{"compound": "Ti4ZnSnN2", "space_group": "P-6m2", "method": "PET-OMAD-S (machine-learned potential)", "remark": "without LO-TO splitting", "top zone-centre optical mode [1/cm]": 593}
{"compound": "Au-Ag compound AuAg", "space_group": "#166", "system": "starting prototype: CuPt", "expt.": "Ag0.5Au0.5 (alloy, Fm-3m): formation enthalpy = -0.95 kcal/mol (solid solution)", "method": "PBE", "heat of formation [eV atom⁻¹]": 0.0}
{"compound": "Fe2CoPt", "space_group": "Amm2", "method": "PBE", "largest Co–ligand distance in the first coordination shell [angstrom]": 2.676}
{"compound": "Ga2Al2N3Sb", "space_group": "Pm", "system": "on the lattice of Ga2Al2N3As", "method": "PBEsol", "mean nearest-neighbour distance [angstrom]": 1.970, "mean distance d_avg of the 4 nearest atoms from the Sb site [angstrom]": 2.477}
{"compound": "Pt₁₀In₂CS", "space_group": "#47", "system": "at 1.5 gigapascals", "method": "PBE", "largest In–ligand distance in the first coordination shell [angstrom]": 2.969, "volume strain εV [%]": -0.772}
{"compound": "Ca3Hf3Sn2C2", "space_group": "P-4m2", "method": "r2SCAN", "average DOS within approximately ±0.2 eV of the Fermi level [states/eV per atom]": 0.504}
{"compound": "strontium titanium tin oxide (Sr₂TiSnO₆)", "space_group": "#225", "method": "rigid-ion Morse (force field)", "cell volume per atom [Å^3/atom]": 13}
{"compound": "barium cadmium iron hydride (BaCdFeH₆)", "space_group": "#216", "method": "PBEsol", "heat of formation [eV atom⁻¹]": -0.2}
{"compound": "Sc2Al3BN6", "space_group": "Cm", "method": "PBEsol", "volumetric mass density [g/cm^3]": 3.438, "mean nearest-neighbour distance [angstrom]": 1.810, "lattice constant a [angstrom]": 11.39, "unit-cell edge length b [angstrom]": 3.147, "c lattice constant [angstrom]": 7.287, "angle between the a and c axes of the conventional cell [degrees]": 100.9}
{"compound": "InAl3P2As2", "space_group": "Pmm2", "method": "PBE", "calculated minimum vertical band gap [eV]": 1.339}
{"compound": "PbHg2ZnTe4", "space_group": "Pmm2", "system": "+0.5% biaxial strain in the (001) plane", "method": "PBEsol", "lattice constant a [angstrom]": 4.550, "unit-cell edge length b [angstrom]": 9.772, "c lattice constant [angstrom]": 6.330, "volumetric mass density [g/cm^3]": 6.987, "mean nearest-neighbour distance [angstrom]": 2.758, "shortest center-to-vertex distance in the Hg coordination polyhedron [angstrom]": 2.807}
{"compound": "zirconium titanium vanadium nitride (Zr₂Ti₂VN₅)", "space_group": "#166", "method": "LDA", "average DOS within approximately ±0.2 eV of the Fermi level [states/eV per atom]": 0.471}
{"compound": "GeScSbTe₄", "space_group": "#119", "system": "under uniaxial strain of +0.75% in the [001] direction", "method": "LAK", "calculated electronic band gap [eV]": 0.0}
{"compound": "TiGeSi", "space_group": "#43", "system": "under uniaxial strain of +0.5% in the [010] direction", "method": "PBE", "average DOS within approximately ±0.2 eV of the Fermi level [states/eV per atom]": 0.364}
{"compound": "Co₂GeSi", "space_group": "#4", "system": "under uniaxial strain of +1.2% in the [001] direction", "method": "PET-MAD-S 1.6+D3(BJ) (machine-learned potential)", "cell volume per atom [Å^3/atom]": 11}
{"compound": "BiSbSeTe₂", "system": "nanosheet, under an in-plane biaxial strain of -1%", "method": "PBE", "conduction band minimum below the vacuum level [eV]": 4.3}
{"compound": "In2GaAlO6", "space_group": "P-6m2", "system": "-2% biaxial strain in the (11-20) plane", "method": "PBEsol", "remark": "without LO-TO splitting", "top zone-centre optical mode [1/cm]": 760}
{"compound": "AlB3As2P2", "space_group": "Pmm2", "method": "GFN1-xTB (tight binding)", "lowest optical-branch frequency at the BZ center (negative for an imaginary mode) [1/cm]": -317.3}
{"compound": "titanium niobium nitride (TiNbN₂)", "space_group": "#227", "method": "r2SCAN", "remark": "doubtful: it includes the strain energy of another functional's geometry", "heat of formation [eV atom⁻¹]": -1.5}
{"compound": "CrBr₂ (chromium(II) bromide)", "space_group": "#12", "system": "at 3 gigapascals", "method": "LDA (VWN)", "remark": "not the ground state", "net magnetization [μB/atom]": 1.3}
{"compound": "titanium vanadium silicide (Ti₅V₃Si₈)", "space_group": "#65", "system": "under uniaxial strain of +3% in the [001] direction", "method": "r2SCAN", "average DOS within approximately ±0.4 eV of the Fermi level [states/eV per atom]": 0.657}
{"compound": "Hf-Zr-Ga compound HfZrGa", "space_group": "#46", "system": "constrained to the HfZrAl lattice", "method": "LDA", "mean nearest-neighbour distance [angstrom]": 2.768, "mean distance d_avg of the 10 nearest atoms from the Ga site [angstrom]": 2.806}
{"compound": "scandium yttrium nitride (Sc₃Y₂N₅)", "space_group": "#139", "method": "r2SCAN", "remark": "doubtful: it includes the strain energy of another functional's geometry", "heat of formation [eV atom⁻¹]": -2.1}
{"compound": "TaNb2AsO10", "space_group": "Pm", "method": "r2SCAN", "shortest center-to-vertex distance in the Ta coordination polyhedron [angstrom]": 1.852, "largest Ta–ligand distance in the first coordination shell [angstrom]": 2.198}
{"compound": "RuPO₃", "system": "nanosheet", "method": "PBE", "total DOS at the Fermi energy [states/eV per atom]": 0.381, "near-EF spin polarization [%]": -36.69, "largest local magnetic moment (spin contribution) [Bohr magnetons]": 0.624}
{"compound": "MgCuO2", "space_group": "P4mm", "method": "rev-vdW-DF2", "heat of formation [eV atom⁻¹]": -1.6}
{"compound": "GaIn₂Sb₂As", "space_group": "#156", "method": "MACE-MPA-0 (machine-learned potential)", "elastic stiffness constant C44 [GPa]": 16.70, "Poisson's ratio νH in the Hill approximation": 0.308, "Vickers hardness HV from an empirical formula [GPa]": 2.912, "longitudinal sound velocity vl (polycrystalline) [km s⁻¹]": 3.617, "transverse elastic wave velocity in the polycrystal [km s⁻¹]": 1.904, "elastic-constant Debye temperature TD [K]": 199.3}
{"compound": "W-Mo-Ru compound WMoRu₆", "space_group": "#187", "method": "SCAN", "average DOS within approximately ±0.2 eV of the Fermi level [states/eV per atom]": 0.942}
{"compound": "WS₂ (tungsten disulfide)", "space_group": "#166", "expt.": "WS2 (hexagonal, P63/mmc): formation enthalpy = -259.4 kJ/mol (298 K)", "method": "LDA", "remark": "doubtful: it includes the strain energy of another functional's geometry", "heat of formation [eV atom⁻¹]": -0.7}
{"compound": "ReSSe", "space_group": "#187", "method": "PBE+D3(BJ)", "volumetric mass density [g/cm^3]": 9.169, "mean nearest-neighbour distance [angstrom]": 2.466, "lattice constant a [angstrom]": 3.176, "c lattice constant [angstrom]": 12.33, "mean distance d_avg of the 6 nearest atoms from the Re site [angstrom]": 2.466}
{"compound": "barium zirconium tin oxide (Ba₂ZrSnO₆)", "space_group": "#123", "system": "at 6 gigapascals", "expt.": "BaZr0.5Sn0.5O3 (alloy, Pm-3m) at ambient pressure: band gap = 4.2 eV (UV-vis diffuse reflectance at room temperature)", "method": "GLLB-SC", "calculated electronic band gap [eV]": 5.9}
{"compound": "barium iron nitride (Ba₃FeN₃)", "space_group": "#176", "system": "under biaxial strain of -3% in the (0001) plane", "method": "MACE-MPA-0 (machine-learned potential)", "energy relative to the unstrained structure [meV atom⁻¹]": 11.39, "average in-plane stress (σxx + σyy)/2 (tensile > 0) [GPa]": -2.822}